Computed values

MgCdSi2P4 [I-4] / HSE06 / calculated direct band gap: 2.12 eV / calculated band gap with SOC: 2.11 eV
CdHg2Te2S [Imm2] / HSE06 / calculated direct band gap: 0.42 eV / calculated band gap with SOC: 0.26 eV
MgBa4Si2N6 [Fddd] / HSE06 / calculated direct band gap: 2.71 eV
GaInSeS2 [R3m] / HSE06 / calculated direct band gap: 0.96 eV / calculated band gap with SOC: 0.79 eV
Suzuki phase MgLi6Br8 / HSE06 / calculated direct band gap: 6.01 eV / calculated band gap with SOC: 5.82 eV
WZ indium phosphide / HSE06 / calculated direct band gap: 1.42 eV [measured: InP (P63mc): band gap 1.42 eV (nanostructure, 300 K, photoluminescence)]
Si2Se [Cmcm] / HSE06 / calculated direct band gap: 0.57 eV
rock-salt CsF [Fm-3m] / HSE06 / calculated direct band gap: 7.49 eV
ordered ZnTe0.2Se0.8 [I-4m2] / HSE06 / calculated direct band gap: 2.07 eV
RbOH [P21/m] / HSE06 / calculated direct band gap: 4.99 eV
magnesium selenite [Pnma] / HSE06 / calculated direct band gap: 5.93 eV
InRbTe [Pnma] / HSE06 / calculated direct band gap: 1.63 eV / calculated band gap with SOC: 1.28 eV
MgSiAsP [Cc] / HSE06 / calculated direct band gap: 1.86 eV
Mg2BaSe3 [Immm] / HSE06 / calculated direct band gap: 2.78 eV
Pt3Mg2O8 [P63mc] / r2SCANh / calculated direct band gap: 2.54 eV / D_calc: 8.64 g cm⁻³ / energy relative to the most stable decomposition products: 25 meV/atom
sulphohalite (Na6S2O8ClF) / HSE06 / calculated direct band gap: 6.72 eV
Sc2TeSe2 [Immm] / HSE06 / calculated direct band gap: 2.09 eV
NiAg2Cl4 [Cmmm] / HSE06 / calculated direct band gap: 3.08 eV / D_calc: 4.18 g cm⁻³ / energy relative to the most stable decomposition products: 25 meV/atom
FeSrSbO5 [C2/c] / HSE06 / calculated direct band gap: 4.00 eV / D_calc: 5.21 g cm⁻³ / energy relative to the most stable decomposition products: -1 meV/atom
LiGeF5 [C2/c] / HSE06 / calculated direct band gap: 8.10 eV / calculated band gap with SOC: 8.10 eV
In2SrI8 [C2] / r2SCAN+rVV10 / calculated direct band gap: 2.42 eV
Na2P2S6 [P21/m] / HSE06 / calculated direct band gap: 3.20 eV
calcium telluride [Pm-3m] / HSE06 / calculated direct band gap: 0.40 eV
Bi3PaBa2 [C2/m] / r2SCAN / calculated direct band gap: 0.90 eV
MgCaLiSiN3 [C2/m] / HSE06 / calculated direct band gap: 4.63 eV
CoC5H5O4NS·3H2O [P21] / HSE06 / calculated direct band gap: 4.79 eV
SnPtTe [P213] / HSE06 / calculated direct band gap: 0.52 eV
RbEr2Cu3Se5 [Cmcm] / HSE06 (remark: 4f levels left out) / calculated direct band gap: 2.18 eV
Al2InN3 [Cmc21] / HSE06 / calculated direct band gap: 2.77 eV / D_calc: 4.92 g cm⁻³ / energy relative to the most stable decomposition products: 97 meV/atom
SnLiF5 [C2/c] / HSE06 / calculated direct band gap: 7.26 eV
ordered Sn0.5Ge0.5Se [Pmc21] / HSE06 / calculated direct band gap: 1.48 eV / calculated band gap with SOC: 1.10 eV
Al2O3 [R-3] / HSE06 / calculated direct band gap: 7.38 eV [measured: Al2O3 (R-3c): band gap 8.8 eV]